r²SCAN gives MnP-type NiSi a plasma energy ħω_p of 5.4 eV, a root-mean-square Fermi velocity of 0.74 ×10⁶ m/s, a total DOS at the Fermi level (both spins) of 0.25 per eV per atom, an electron–phonon coupling constant λ of 0.23, a transport electron-phonon coupling constant of 0.26 and a phonon energy ħω where cumulative λtr(ω) reaches λtr/2 of 23 meV. When NiSi (Pnma) is measured, the plasma energy is 3.8 eV (Drude fit to optical constants).
r²SCAN predicts that trigonal TiNb3Ga2C2 in P3m1 has a plasma frequency along the a axis of 3.9 eV and a c-axis plasma frequency of 2.3 eV.
r²SCAN gives vasilite (Pd16S7) a plasma energy ħω_p of 1.9 eV, a root-mean-square Fermi velocity of 0.18 ×10⁶ m/s, a total DOS at the Fermi level (both spins) of 0.66 per eV per atom, an electron–phonon coupling constant λ of 0.58, a transport electron-phonon coupling constant of 0.56 and a phonon energy ħω where cumulative λtr(ω) reaches λtr/2 of 11 meV.
r²SCAN predicts that monoclinic Nb2Se in C2/m has a plasma energy ħω_p of 2.5 eV, a root-mean-square Fermi velocity of 0.29 ×10⁶ m/s, a total DOS at the Fermi level (both spins) of 0.52 per eV per atom, an electron–phonon coupling constant λ of 0.61, a transport electron-phonon coupling constant of 0.60 and a phonon energy ħω where cumulative λtr(ω) reaches λtr/2 of 18 meV.